{"compound": "As4 Ga2 In3 N1", "space_group": "Cm, No. 8", "method": "DFT-PBEsol", "volume per atom [Å^3/atom]": 23}
{"compound": "C20H28S4", "space_group": "P-1, No. 2", "method": "rVV10", "remark": "doubtful: the cell isn't fully relaxed", "volume per atom [Å^3/atom]": 9, "observed": "volume 9.83 Å³/atom (293 K, diffraction)"}
{"compound": "Ba2SrRuS6", "space_group": "I4/m", "system": "at 1.5 GPa", "method": "DFT-PBEsol", "maximum spin magnetic moment on a single atom [μB]": 0.044}
{"compound": "O6 Rh2 Sr1", "space_group": "P-31m, No. 162", "method": "SCAN", "remark": "doubtful: the average over energy may be far from the value at the Fermi level itself, and can even change the other way", "N(E) within ~0.2 eV of E_F [states/eV per atom]": 0.481}
{"compound": "B1 Cu2 Ga1 Se4", "space_group": "Ama2, No. 40", "method": "DFT-PBEsol", "mass density [g/cm3]": 5.669, "⟨d_NN⟩ [Å]": 2.188, "unit cell dimension a [Å]": 7.636, "unit cell dimension b [Å]": 7.651, "c-axis length [Å]": 10.50, "mean Cu-site bond distance (CN = 4) [Å]": 2.386}
{"compound": "Ba2 Nb1 O6 Zr1", "space_group": "P4/mmm, No. 123", "method": "DFT-PBEsol", "N(E) within ~0.2 eV of E_F [states/eV per atom]": 0.241}
{"compound": "Br6 Cs1 K1 Re1", "space_group": "F-43m, No. 216", "method": "DFT-PBEsol", "remark": "not the ground state", "volume per atom [Å^3/atom]": 32}
{"compound": "C1 Ge1 Sn6", "space_group": "R3m, No. 160", "method": "DFT-PBEsol", "ΔH_f [eV per atom]": 0.6}
{"compound": "Au2 Co3 Mn2 N1 Ni1", "space_group": "Fmm2, No. 42", "system": "-2.25% isotropic strain within the (001) plane", "method": "DFT (r2SCAN)", "volume per atom [Å^3/atom]": 12}
{"compound": "Al5 As1 P2 Sb2", "space_group": "Imm2, No. 44", "system": "under 6 GPa pressure", "method": "mBJ", "remark": "doubtful", "electron effective mass m* [m0]": 0.54}
{"compound": "Fe2 Mg4 Rh8 Ta1 Zr1", "space_group": "I4/mmm, No. 139", "method": "PET-OMat-S (machine-learned potential)", "K_0 [GPa]": 161}
{"compound": "IrRhZnGa", "space_group": "F-43m", "method": "DFT (r2SCAN)", "C44 [GPa]": 108.7, "Poisson's ratio (Voigt–Reuss–Hill average)": 0.309, "v_L (polycrystal) [km/s]": 5.190, "transverse sound velocity v_t of the polycrystalline aggregate [km/s]": 2.727, "Debye temperature from elastic wave velocities [K]": 380.7}